Simulation summary

1. CsW3O9 [P6/mmm, no. 191], at 10 GPa: PBEsol change in volume -4.821 %
2. GeSi2O6 [C222, no. 21], at 3 GPa: PBEsol electron effective mass 0.54 m_e
3. AlP [R-3m, no. 166], at 12 GPa: LDA (remark: doubtful: the gap is so narrow that the bands may be inverted) electron effective mass 0.17 m_e
4. Mg2ZnO3 [P-3m1, no. 164]: PBE lattice constant a 3.028 Å, lattice constant c 7.395 Å, density 4.581 g/cm³, mean distance to the nearest neighbour 2.128 Å
5. InGaZnO4 [R3m, no. 160]: LDA volume 11.4 Å³/atom
6. ordered Na0.5Li0.5IrO2 [P2/m, no. 10], +2.4% biaxial strain in the (010) plane: PBE (remark: doubtful) hole mass (harmonic mean over directions) 2.714 m_e
7. Sr3Ni2O5 [Immm, no. 71], +2.4% biaxial strain in the (100) plane: PBE volume 14.4 Å³/atom
8. ZrSi2O6 [C222]: PBEsol (remark: doubtful) hole mass (harmonic mean over directions) 1.892 m_e
9. Bi2Te3, atomically thin sheet, +3% uniaxial strain along a shortest lattice vector: HSE06@PBE theoretical band gap 1.26 eV
10. orthorhombic SnSe [Pnma, no. 62]: rVV10 energy relative to the Cmcm structure -10.09 meV/atom
11. CuMgSe2 [R3m, no. 160], -1% uniaxial strain along [0001]: r2SCAN density of states within about 0.2 eV of the Fermi level 0.591 states/eV per atom, mean Fermi velocity 3.577 10⁵ m/s
12. ErLa15Ni13 [Amm2]: PBE formation energy -0.19 eV/atom
13. Hf2Mo2CN [Cmmm], +3% biaxial strain in the (010) plane: WC density of states within about 0.2 eV of the Fermi level 0.660 states/eV per atom
14. ordered Na0.5Li0.5Se [P3m1, no. 156], P3m1 order with 50% unlike pairs: PBEsol volume 21.9 Å³/atom
15. Ba2AlTaO6 [P4/mmm, no. 123]: MACE-MPA-0 (machine-learned potential) bulk modulus 148 GPa
16. Sr2NbTiO6 [P4/mmm, no. 123]: PBEsol volume 12.4 Å³/atom
17. Zn3S2Se [P3m1]: rSCAN hole mass (harmonic mean over directions) 0.368 m_e
18. Sb2GaN3 [Cm, no. 8], on the lattice of In2GaN3: PBEsol mean distance to the nearest neighbour 2.002 Å, mean distance from the Sb site to its 4 nearest neighbours 2.310 Å
19. MnCoPt3Pd3 [P-4m2]: PET-OMat-S (machine-learned potential) formation energy -0.16 eV/atom
20. ZnSn2O3, atomically thin sheet: PBE electron effective mass 0.53 m_e
21. Cu2O [Pn-3m]: PBEsol+D3(BJ) electron effective mass 0.91 m_e [lab value: electron mass = 0.99 m_e (cuprite, polaron mass, before polaron correction)]
22. ordered Ge0.125Si0.875 [Amm2, no. 38], at 6 GPa: Tersoff (force field) volume 19.2 Å³/atom
23. Y6NiI10 [P-1, no. 2], +1.5% uniaxial strain along [001]: PBEsol longest distance from Y to its first shell of neighbours 2.638 Å, mean transverse strain -0.209 %
24. GeSc2Te4 [R-3m, no. 166]: r2SCAN+D3(BJ) formation energy -0.36 eV/atom
25. rutile HfO2: PBEsol theoretical band gap 3.97 eV [lab value: HfO2 (phase not stated): band gap = 6.0 eV (gate dielectric)]
26. cubic NbN: r2SCAN volume 11.0 Å³/atom [lab value: volume = 10.57 Å³/atom (diffraction)]
27. NiAs2O6 [P-31m, no. 162], +1% biaxial strain in the (0001) plane: LDA+U magnetic moment 0.22 μB/atom
28. gamma′-TaCo3: AM05 theoretical band gap 0.00 eV
29. MnSb [F-43m, no. 216]: r2SCAN density of states within about 0.4 eV of the Fermi level 0.349 states/eV per atom, spin polarisation near the Fermi level 95.04 %, largest spin moment on one atom 4.062 μB [lab value: MnSb (P63/mmc): ordered moment = 3.3 μB (powder, for Mn, 293 K, form factor extrapolated to H = 0, neutron diffraction)]
30. La2NiSnO6 [Fm-3m, no. 225], at 10 GPa: PBE largest spin moment on one atom 1.539 μB
31. Sn3SSe2 [Immm, no. 71], on the lattice of Ge3SSe2: PBE mean distance to the nearest neighbour 2.766 Å, mean distance from the Sn site to its 6 nearest neighbours 2.796 Å
32. HfMo3N4 [P-3m1, no. 164]: PET-MAD-S 1.6 (machine-learned potential) lowest optical phonon at the zone centre (negative if imaginary) 105.8 cm⁻¹